CePt5Sb (R-3): theory against experiment

Volume. Measurements give 18.37 Å³/atom (293 K, diffraction). Calculations give 18.83 Å³/atom with DFT (PBE).